r²SCAN gives the strontium chromium nitride Sr₂CrN₃ (P-1) (at 12 GPa) a length of lattice vector a of 5.445 Å, a unit-cell parameter b of 5.780 Å, a c-axis length of 6.475 Å, a ρ_calc of 5.259 g/cm^3, a nearest-neighbor distance averaged over all atoms of 2.002 Å and a minimum distance from N to its nearest neighbors of 1.698 Å. In experiments on Sr2CrN3 (P-1), a = 5.718, b = 5.954, c = 6.659 Å (single crystal, 173 K, single-crystal X-ray diffraction, on the paper's own axes).
r²SCAN predicts that a two-dimensional structure of ScTeCl (+3% biaxial strain in its plane) has a calculated lowest direct band-gap energy E_dir of 1.978 eV.
GGA-PBE predicts that the tungsten titanium carbide WTiC (Pna2₁) has a density of states within about 0.4 eV of the Fermi energy of 0.449 states/eV per atom.
GGA-PBE predicts that Ta3Al5 (Pmmm) (+2% biaxial strain in the (001) plane) has a volume of 17 A^3/atom.